DFT results

DFT-LDA predicts that TiHf2CN2 (I4mm) has a cell volume per atom of 10.8 Å³/atom.
r2SCAN meta-GGA gives InYAl (P63/mmc) a cell volume per atom of 23.0 Å³/atom.
rev-vdW-DF2 predicts that P2Te2SeS (P-1) has a cell volume per atom of 26.9 Å³/atom.
HSE06 hybrid DFT predicts that Pd₆Au₂Zn₃Cd (I4mm) has a cell volume per atom of 15.4 Å³/atom.
r2SCAN meta-GGA gives Ag₂TlInI₄ (P2/m) a cell volume per atom of 34.9 Å³/atom.
vdW-DF-cx gives CaCu₂Zn₂B (P4/mmm) a cell volume per atom of 14.8 Å³/atom.
PET-OMAD-S+D3(BJ) (machine-learned potential) predicts that tetragonal perovskite SnTiO₃ (remark: doubtful: it relaxed to a cell whose proportions differ from the given one's by over 8%) has a cell volume per atom of 12.2 Å³/atom.
SevenNet-l3i5+D3(BJ) (machine-learned potential) predicts that Na2SrOsO6 (Fm-3m) has a cell volume per atom of 15.5 Å³/atom.
DFT (PBEsol) gives Ba2Mg2As2O (I4/mmm) a cell volume per atom of 23.1 Å³/atom.
HSE06 hybrid DFT gives MgCdZn₂O₄ (Cmmm) a cell volume per atom of 10.5 Å³/atom.
r2SCAN+rVV10 predicts that Sr₂Ni₂In₃Sn₃ (C2) has a cell volume per atom of 24.0 Å³/atom.
r2SCAN meta-GGA gives TiMo₇ (P4/mmm) ((001)-plane biaxial strain: -1%) a cell volume per atom of 15.4 Å³/atom.
PET-MAD-S 1.6 (machine-learned potential) predicts that Ga4P3As (P3m1) (+0.5% biaxial strain in the (11-20) plane) has a cell volume per atom of 21.0 Å³/atom.
Experiment gives ScCuS2 (P3m1) a volume of 18.40 Å³/atom (diffraction). r2SCAN+D3(BJ)-ATM gives ScCuS₂ (P3m1) a cell volume per atom of 17.9 Å³/atom.
Measurements on LiMgPtSn (F-43m) find a volume of 16.36 Å³/atom (diffraction). revTPSS predicts that LiMgPtSn (F4̄3m) has a cell volume per atom of 16.5 Å³/atom.
DFT (PBEsol) predicts that CaTe₃ (Aea2) has a cell volume per atom of 31.6 Å³/atom.
PET-MAD-S 1.6 (machine-learned potential) gives BaCu2SiSe2Te2 (C2) a cell volume per atom of 27.4 Å³/atom.
r2SCAN+SOC gives Rb₂MgCdF₆ (Fm3̄m) ((001)-plane biaxial strain: +2.25%) a cell volume per atom of 15.6 Å³/atom.
DFT-LDA gives 1T-ZrS₂ a cell volume per atom of 21.0 Å³/atom.
r2SCAN+rVV10 predicts that RbIrS₂ (R3̄m) has a cell volume per atom of 20.9 Å³/atom.
PET-OMat-S (machine-learned potential) predicts that ZnSiAs₂ (R3m) (at 3 gigapascals) has a cell volume per atom of 21.6 Å³/atom.
revTPSS gives Ti2VGe2Si4 (C222) a cell volume per atom of 13.7 Å³/atom.
HSE06 hybrid DFT predicts that Na₂AgNbO₄ (I4̄2m) has a cell volume per atom of 16.1 Å³/atom.
r2SCAN meta-GGA predicts that Ba₃Sr₃P₃ICl₂ (Cm) ((001)-plane biaxial strain: -3.6%) has a cell volume per atom of 33.2 Å³/atom.
HSE12s predicts that ordered In₀.₂Ga₀.₈Sb (R3m) (at 4.5 gigapascals) has a cell volume per atom of 28.0 Å³/atom.
r2SCAN meta-GGA predicts that TiSnO₄ (I4̄m2) has a cell volume per atom of 12.7 Å³/atom.
Experiment gives FePt3 (Pm-3m) a volume of 14.42 Å³/atom (diffraction). r2SCAN meta-GGA gives L12 FePt3 (Pm-3m) (remark: not the ground state) a cell volume per atom of 14.7 Å³/atom.
MACE-MPA-0 (machine-learned potential) gives Sr₂LaSbO₆ (C2/m) a cell volume per atom of 15.6 Å³/atom.
In experiments on Sc3InN (Pm-3m), the volume is 17.60 Å³/atom (diffraction). DFT (PBEsol) gives antiperovskite Sc3InN (Pm-3m) a cell volume per atom of 17.2 Å³/atom.
DFT (PBEsol) gives Hf₃Zr₃As₃P₂N (Cm) a cell volume per atom of 17.5 Å³/atom.
Stillinger-Weber (force field) gives Hg4ZnS2Te3 (R3m) a cell volume per atom of 28.9 Å³/atom.
r2SCAN+D4 predicts that In4Ga2P3Sb3 (Pmm2) has a cell volume per atom of 27.8 Å³/atom.